{"formula": "InNa2BC2", "sg": "P-6m2, No. 187", "case": "same cell size and shape as Na2GaBC2", "xc": "PBEsol", "density of electronic states g(E) within roughly 0.2 eV on either side of the Fermi level [states/eV per atom]": 0.221}
{"formula": "ordered Zr0.75Ti0.25N", "sg": "P4/mmm, No. 123", "xc": "PBE", "remark": "without LO-TO splitting", "highest phonon wavenumber at q = 0 (without LO–TO splitting) [1/cm]": 599}
{"formula": "ordered In0.5Ga0.5Te", "case": "two-dimensional crystal", "xc": "HSE06@PBE", "remark": "doubtful", "E_vac − E_CBM [eV]": 3.58}
{"formula": "fluorite cadmium difluoride", "sg": "Fm-3m, No. 225", "case": "at 4.5 GPa", "xc": "GW (G₀W₀@PBE)", "calculated VBM–CBM gap [eV]": 5.76, "experimental value": "CdF2 (cubic fluorite, Fm-3m) at ambient pressure: band gap = 8.0 eV"}
{"formula": "SnSi2C3", "sg": "I-4m2, No. 119", "xc": "PET-OMat-S (machine-learned potential)", "remark": "without LO-TO splitting", "highest phonon wavenumber at q = 0 (without LO–TO splitting) [1/cm]": 764}
{"formula": "WLa2S6", "sg": "R-3, No. 148", "case": "at 1.5 GPa", "xc": "PBE", "a [Å]": 6.786, "c-axis lattice parameter [Å]": 14.74, "density [g/cm³]": 5.540, "⟨dNN⟩ [Å]": 2.484}
{"formula": "Ti2MoWCN", "sg": "Imm2", "xc": "LDA (VWN)", "density of electronic states g(E) within roughly 0.2 eV on either side of the Fermi level [states/eV per atom]": 0.819}
{"formula": "PtBaSb", "sg": "P-6m2, No. 187", "xc": "PBEsol", "average volume per atom [Å³ per atom]": 29.0}
{"formula": "Al2BiLaO6", "sg": "P4/mmm, No. 123", "xc": "PBE", "average volume per atom [Å³ per atom]": 11.1}
{"formula": "ordered Ge0.5Si0.5O2", "sg": "P-42_1m, No. 113", "case": "uniaxial strain ∥ [001]: +1.5%", "xc": "LAK", "average volume per atom [Å³ per atom]": 8.7}
{"formula": "GaMn2CrN", "sg": "P4/mmm, No. 123", "case": "biaxially strained by -3% in the (001) plane", "xc": "LDA", "density of electronic states g(E) within roughly 0.2 eV on either side of the Fermi level [states/eV per atom]": 0.932, "spin polarisation near the Fermi level [%]": 12.21, "largest on-site spin moment [μ_B]": 0.805, "mean in-plane stress σ∥ (positive = tensile) [GPa]": -21.48}
{"formula": "MnVAs", "sg": "P4/nmm, No. 129", "xc": "PBEsol", "remark": "doubtful", "density [g/cm³]": 7.797, "⟨dNN⟩ [Å]": 2.438, "a [Å]": 3.583, "c-axis lattice parameter [Å]": 5.998, "average distance from the V site to its 13 nearest neighbors [Å]": 2.813, "experimental value": "a = 3.722, c = 6.483 Å (diffraction)"}